First-principles data

Compound & Symmetry & System & Functional & Remark & Result & observed \\
\hline
Ti$_{3}$Se$_{4}$Te$_{2}$ & P-3m1, #164 & - & r2SCAN+D3(BJ)-ATM & - & density of electronic states g(E) within roughly 0.4 eV on either side of the Fermi level 0.355 states/eV per atom & - \\
TaSi$_{2}$ (tantalum disilicide) & P3$_{1}$12, #151 & Ni substitutional on Si, 1 out of 18 & DFT (PBE) & - & density of electronic states g(E) within roughly 0.4 eV on either side of the Fermi level 0.319 states/eV per atom & - \\
Li (elemental lithium) & Fm-3m, #225 & - & r2SCAN meta-GGA & - & density of electronic states g(E) within roughly 0.4 eV on either side of the Fermi level 0.449 states/eV per atom; Drude plasma energy ħω_p averaged over directions 6.976 eV; ρ$_{0λ}$ averaged over transport directions 9.362 10⁻¹⁶ Ω m² & Li (Im-3m): plasma energy 6.4 eV (by fitting optical data) \\
Ba$_{2}$Fe$_{4}$S$_{3}$Se$_{3}$ & Amm2, #38 & Br substitutional on Se (4-fold site), 1 out of 6 & DFT (PBE) & - & density of electronic states g(E) within roughly 0.4 eV on either side of the Fermi level 0.703 states/eV per atom; spin polarization near the Fermi level -10.20 %; total spin magnetic moment of the cell 21.24 μ_B; largest local magnetic moment (spin contribution) 2.770 μ_B & - \\
HfZrTa2S8 & P2/m & neutral Zr-on-Ta antisite (site 2 of 2), 24-atom cell & PBE+D3(BJ) & - & density of electronic states g(E) within roughly 0.4 eV on either side of the Fermi level 0.301 states/eV per atom & - \\
SnCuO$_{2}$ & Pm, #6 & neutral O vacancy (site 1 of 6), simulation box of 24 atoms & WC & - & density of electronic states g(E) within roughly 0.4 eV on either side of the Fermi level 0.371 states/eV per atom & - \\
Zr$_{5}$Al$_{2}$C$_{3}$ & C2/m, #12 & - & DFT (PBEsol) & - & density of electronic states g(E) within roughly 0.4 eV on either side of the Fermi level 0.360 states/eV per atom & - \\
bct elemental tin & I4/mmm, #139 & substitutional As dopant, 1 out of 32 & DFT (PBEsol) & - & density of electronic states g(E) within roughly 0.4 eV on either side of the Fermi level 0.494 states/eV per atom & - \\
TiNbCN & I-4m2, #119 & neutral N vacancy (next to 2 Nb and 4 Ti), simulation box of 32 atoms & DFT (PBE) & - & density of electronic states g(E) within roughly 0.4 eV on either side of the Fermi level 0.358 states/eV per atom & - \\
HfTa$_{3}$O$_{8}$ & Pmmm, #47 & - & DFT-LDA & - & density of electronic states g(E) within roughly 0.4 eV on either side of the Fermi level 0.392 states/eV per atom & - \\
PtSSe & C2/m & - & rev-vdW-DF2 & - & density of electronic states g(E) within roughly 0.4 eV on either side of the Fermi level 0.188 states/eV per atom & - \\
Nb$_{2}$W$_{2}$Al$_{11}$Zn & Cm, #8 & dopants on mutually distant sites & WC & - & density of electronic states g(E) within roughly 0.4 eV on either side of the Fermi level 0.279 states/eV per atom & - \\
Nb$_{3}$Cl$_{8}$ (triniobium octachloride) & P-3m1, #164 & neutral Cl vacancy (site 4 of 4), simulation box of 44 atoms & DFT-LDA & doubtful & density of electronic states g(E) within roughly 0.4 eV on either side of the Fermi level 0.302 states/eV per atom & - \\
CoPtPdNi & Pmmm, #47 & - & DFT (PBE) & - & density of electronic states g(E) within roughly 0.4 eV on either side of the Fermi level 1.370 states/eV per atom; spin polarization near the Fermi level -64.03 %; largest local magnetic moment (spin contribution) 2.018 μ_B & - \\
C49 HfSi2 & Cmcm & neutral Si vacancy (next to 4 Hf and 4 Si), 30-atom cell & r2SCAN meta-GGA & - & density of electronic states g(E) within roughly 0.4 eV on either side of the Fermi level 0.230 states/eV per atom & - \\
LiCaSn & P-6m2, #187 & Zn substitutional on Li (3-fold site), 1 out of 12 & DFT (PBEsol) & doubtful & density of electronic states g(E) within roughly 0.4 eV on either side of the Fermi level 0.341 states/eV per atom & - \\